[HSEsol] hexagonal FeGe in P6/mmm: magnetization M = 1.30 μ_B/atom [measured: FeGe (P213): net moment = 0.5 μB/atom (on a bulk sample)]
[HISS] D022 VPd3 in I4/mmm, +2% biaxial strain in the (001) plane, other dimensions held: magnetization M = 0.68 μ_B/atom
[r2SCAN meta-GGA] VRuAgZn in F-43m: magnetization M = 0.43 μ_B/atom
[HSE06+D3(BJ)] VHfS4 in P-6m2: magnetization M = 0.17 μ_B/atom
[PBEsol+D3(BJ)+U] SmBi2O4Cl in P4/mmm (remark: doubtful: the cell isn't fully relaxed): magnetization M = 0.62 μ_B/atom
[HISS] ZnSm2Y in P4mm, tetragonal: magnetization M = 3.52 μ_B/atom
[HISS] Y3Fe2Hg in P4/mmm, tetragonal (remark: not the ground state): magnetization M = 0.95 μ_B/atom
[r²SCAN+rVV10] Fe2InB2 in Cmmm, orthorhombic, in the Fe2AlB2 lattice: magnetization M = 0.58 μ_B/atom
[rev-vdW-DF2] MnTaGaC in P-3m1, trigonal: magnetization M = 0.55 μ_B/atom
[PBEsol+SOC] AgFeI4 in I-4 (remark: not the ground state): magnetization M = 0.82 μ_B/atom
[HISS] MnTe2 in P-3m1, trigonal: magnetization M = 1.03 μ_B/atom
[r2SCAN meta-GGA] GdGaO3 in R3c, rhombohedral: magnetization M = 1.40 μ_B/atom
[DFT (PBEsol)] LaFeF6 in Fm-3m, +0.8% biaxial strain in the (110) plane: magnetization M = 0.62 μ_B/atom
[DFT (PBEsol)] Ca2MgVO4 in Cmmm, orthorhombic (remark: not the ground state): magnetization M = 0.38 μ_B/atom
[PBEsol+SOC] Gd2MnFe2 in Immm: magnetization M = 2.57 μ_B/atom
[HSE06 hybrid DFT] MnCo2AgN in P4/mmm, tetragonal: magnetization M = 1.48 μ_B/atom